Simulation summary

* Ti2OTe2 [I4/mmm]: LDA V/N 20.6 Å³ per atom
* KSn2I5 [I4/mcm]: r2SCAN+rVV10 V/N 37.7 Å³ per atom
* Na4Cu3Cr6S12 [P1]: r2SCAN+rVV10 V/N 16.8 Å³ per atom
* LiUN2 [I41/amd]: GGA-PBE V/N 13.2 Å³ per atom; vs observed: volume = 13.31 Å³/atom (diffraction)
* RaFeO3 [R-3m]: r2SCAN+U V/N 14.1 Å³ per atom
* NaHg2TaBr6 [Fm-3m]: r2SCAN+rVV10 V/N 31.4 Å³ per atom
* TlLu6Sc5O18 [Pm]: HSE V/N 12.2 Å³ per atom
* HfCu2P2 [P-3m1]: r²SCAN V/N 15.2 Å³ per atom
* LaAlTeO6 [P312]: r²SCAN V/N 13.0 Å³ per atom
* TlOCl [P4/nmm]: r²SCAN V/N 17.2 Å³ per atom
* NaLuW2O8 [Cmm2], spin polarization neglected: r²SCAN V/N 12.3 Å³ per atom
* LiPaO3 [Pnma]: r²SCAN V/N 10.9 Å³ per atom
* NaCl-type TlI: r2SCAN+rVV10 V/N 42.0 Å³ per atom; vs observed: TlI (Pm-3m): volume = 36.99 Å³/atom (diffraction)
* LiLa2SbO6 [P21/c]: GGA-PBE V/N 13.3 Å³ per atom; vs observed: volume = 12.81 Å³/atom (diffraction)
* Gd2S3 [P-4m2]: GGA-PBE V/N 23.2 Å³ per atom; vs observed: Gd2S3 (Pnma): volume = 22.06 Å³/atom (293 K, diffraction)
* Pd2AgGa [Immm]: r²SCAN V/N 15.2 Å³ per atom